Q: What does r2SCAN give for BaZnO2 in Cmcm (at 8 GPa)?
A: The V/N is 14.5 Å3/atom.
Experimentally, BaZnO2 (P3121) at ambient pressure has a volume of 17.00 Å³/atom (diffraction).

Task: estimate the r2SCAN result for Ta2O5 in Cmmm.
Answer: V/N 13.8 Å3/atom
Measurements on Ta2O5 (Pmmm) find a volume of 12.73 Å³/atom (diffraction).

Q: What does r²SCAN+rVV10 give for Hf4Ir4Bi3Sb in P-43m?
A: The V/N is 21.5 Å3/atom.

Task: estimate the HSE06 result for ordered PbSe0.8Te0.2 in R-3m (under biaxial strain of -2% in the (0001) plane).
Answer: V/N 29.7 Å3/atom

Q: What does SevenNet-0+D3(BJ) (machine-learned potential) give for W4Se3S3Te2 in P1?
A: The V/N is 20.3 Å3/atom.

Q: What does optPBE-vdW give for Li2NbSbO6 in R-3?
A: The V/N is 10.8 Å3/atom.

Task: estimate the r2SCAN result for MgAg2SiS4 in P-42m.
Answer: V/N 21.7 Å3/atom

Q: What does r2SCAN give for Ca2Cu2BiAs in P-6m2?
A: The V/N is 22.4 Å3/atom.